We ran HSE on a (0 1 0)-oriented surface of MoWGe4 (Cmmm) (16.4 Å thick film) and found that its calculated E_g is 0.00 eV.

When a 2D sheet of stannous sulfide (Cmc2_1) (1-layer slab) is calculated with HSE, the calculated E_g is 2.21 eV. In experiments on SnS (orthorhombic monolayer, Pnma), the optical gap is 1.4 eV (monolayer, UV-visible absorption).

We ran HSE06+D3(BJ) on a 2D sheet of TiZrHf2Te8 (C2/m) (2 monolayers) and found that its calculated E_g is 0.00 eV.

We ran v2-sregTM on a (1 0 0)-oriented surface of RhCuSrSb2 (P4/nmm) (6.8 Å thick film) and found that its calculated E_g is 0.00 eV.

We ran HSE on Au2AgPt3Mg6Ba3 (Fmm2) and found that its calculated E_g is 0.00 eV.

When RhZrMg (P4/nmm) is calculated with HSE, the calculated E_g is 0.00 eV.

When a (1 0 0)-oriented surface of Al2Fe3B2 (Cmmm) (4.3 Å thick film) is calculated with r²SCAN, the calculated E_g is 0.00 eV.

We ran LDA on Tl2Pd3Se2 (R-3m) and found that its calculated E_g is 0.00 eV.